Computed values

compound; symmetry; case; observed; method; result
Ba2Ca3Bi2O2; P-4m2; -; -; DFT-HSE06; "crystal density 5.443 g/cm^3; mean nearest-neighbor separation 2.667 angstrom; unit cell dimension a 5.096 angstrom; c lattice constant 9.923 angstrom; average distance from Ba to its 2 nearest neighbors 2.608 angstrom; average distance from Ca to its 2 nearest neighbors 2.459 angstrom"
NbTiGe2; P2/m; -; -; DFT-r2SCAN; "crystal density 7.237 g/cm^3; mean nearest-neighbor separation 2.615 angstrom; unit cell dimension a 3.011 angstrom; unit cell dimension b 3.768 angstrom; c lattice constant 5.977 angstrom; angle between the a and c axes of the conventional cell 104.5 deg"
As2S5SeSn3; P1; -; -; DFT-PBEsol; "crystal density 4.504 g/cm^3; mean nearest-neighbor separation 2.456 angstrom; unit cell dimension a 6.537 angstrom; unit cell dimension b 6.823 angstrom; c lattice constant 7.033 angstrom; ⟨d_NN⟩ for S 2.287 angstrom"
BiBr2LaO2; P4mm; -; -; DFT-r2SCAN; "crystal density 6.879 g/cm^3; mean nearest-neighbor separation 2.649 angstrom; unit cell dimension a 4.035 angstrom; c lattice constant 8.002 angstrom; Br-site bond distance averaged over the first neighbor shell 3.534 angstrom"
TaSi3CGe3; Pmm2; -; -; DFT-r2SCAN; "crystal density 5.430 g/cm^3; mean nearest-neighbor separation 2.176 angstrom; unit cell dimension a 3.810 angstrom; unit cell dimension b 7.420 angstrom; c lattice constant 5.355 angstrom; average distance from the Ta site to its 2 nearest neighbors 2.109 angstrom"
BiBrCaSr; R3m; -; -; DFT-r2SCAN; "crystal density 4.856 g/cm^3; mean nearest-neighbor separation 3.227 angstrom; unit cell dimension a 4.752 angstrom; c lattice constant 21.85 angstrom; average distance from the Bi site to its 6 nearest neighbors 3.206 angstrom"
Pt4S5Te3; P3m1; -; -; r²SCAN+rVV10; "crystal density 8.320 g/cm^3; mean nearest-neighbor separation 2.501 angstrom; unit cell dimension a 3.687 angstrom; c lattice constant 22.44 angstrom; Pt-site bond distance averaged over the first neighbor shell 2.494 angstrom"
In2LiRu; Fm-3m; -; a = 6.439 Å (diffraction); DFT-r2SCAN; "crystal density 8.304 g/cm^3; mean nearest-neighbor separation 2.799 angstrom; unit cell dimension a 6.464 angstrom; average distance from the Ru site to its 8 nearest neighbors 2.799 angstrom"
MnFeNi10; C2/m; -; -; DFT-r2SCAN; "crystal density 8.907 g/cm^3; mean nearest-neighbor separation 2.463 angstrom; unit cell dimension a 7.033 angstrom; unit cell dimension b 7.050 angstrom; c lattice constant 5.533 angstrom; angle between the a and c axes of the conventional cell 108.5 deg"
Se2Te; C2; -0.75% (010) biaxial strain; -; r²SCAN+D3(BJ); "crystal density 5.512 g/cm^3; out-of-plane strain normal to (010) 0.879 %"
AgAu2Pd2Sn; P-4m2; -; -; DFT-r2SCAN; "crystal density 11.52 g/cm^3; mean nearest-neighbor separation 2.750 angstrom; unit cell dimension a 3.888 angstrom; c lattice constant 7.948 angstrom; average distance from the Pd site to its 10 nearest neighbors 2.989 angstrom"
Ag2BiGaTe4; I-4; -; -; DFT-r2SCAN; "crystal density 6.049 g/cm^3; mean nearest-neighbor separation 2.736 angstrom; unit cell dimension a 6.519 angstrom; c lattice constant 12.98 angstrom; average distance from the Te site to its 4 nearest neighbors 2.826 angstrom"